First-principles data

Sr7FeIr2O12 [R32] by PBE+U => cell volume per atom 15 Å³/atom
alpha-cristobalite silica, +1% [110] uniaxial strain by DFT-PBEsol => energy relative to the unstrained structure 0.232 meV/atom, uniaxial stress (tension positive) 0.561 GPa
Pd$_2$CoSi$_6$ [I4/mmm] by PET-OMat-S (machine-learned potential) => K$_0$ 129 GPa
Zr$_2$N$_2$O [C2/m] by DFT-PBEsol => cell volume per atom 12 Å³/atom
In$_3$TlSb$_4$ [P3m1] by DFT-PBEsol => calculated bandgap energy 0.0 eV
chalcopyrite AgGaS2 [I-42d], +3% biaxial strain in the (001) plane, other dimensions held by DFT-PBE (remark: doubtful) => calculated bandgap energy 0.7 eV; vs experiment: unstrained AgGaS2 (I-42d): band gap = 2.73 eV
Mg$_2$SSe [R-3m] by DFT-PBEsol => a-axis length 3.757 Å, length of lattice vector c 36.82 Å, crystal density 3.533 g/cm^3, average nearest-neighbor distance ⟨d$_{NN}$⟩ 2.648 Å
GaRbH$_4$ [I-4m2], applied [001]–[110] shear of +3% by HSE06@PBE => calculated bandgap energy 4.9 eV
PtS$_2$ (platinum disulfide) [P-3m1] by optB88-vdW (remark: doubtful: it relaxed to a cell whose proportions differ from the given one's by over 8%) => elastic stiffness constant C$_{33}$ 29.16 GPa, elastic stiffness constant C$_{44}$ 24.97 GPa
L12 PtFe$_3$ [Pm-3m], +1% [001] uniaxial strain by DFT-PBEsol => cell volume per atom 12 Å³/atom; vs experiment: unstrained PtFe3 (Pm-3m): volume = 12.97 Å³/atom (diffraction)
HfBa$_2$O$_4$ [I4/mmm], -1% [001] uniaxial strain by DFT-PBE => energy relative to the unstrained structure 0.880 meV/atom, uniaxial stress (tension positive) -1.638 GPa
GeSi$_7$C$_7$Sn [P3m1] by DFT-r2SCAN (remark: doubtful: it includes the strain energy of another functional's geometry) => heat of formation 0.1 eV per atom
Mn$_2$LiNaS$_4$ [Pmm2], (001)-plane biaxial strain: -0.5% by DFT-PBE (remark: not the ground state) => longest Na–neighbour distance in the first coordination sphere 2.870 Å, out-of-plane strain ε$_⊥$ for the (001) orientation 0.362 %
MoSiC$_2$ [P3m1] by PET-MAD-S 1.6 (machine-learned potential) => K$_0$ 213 GPa
Mn$_2$Co$_2$Fe [I4/mmm] by DFT-PBE => net spin moment 0.8 μB per atom
Y$_2$O$_3$ (yttrium oxide) [R-3c], (0001)-plane biaxial strain: +0.75% by GLLB-SC => electron effective mass 0.50 m_e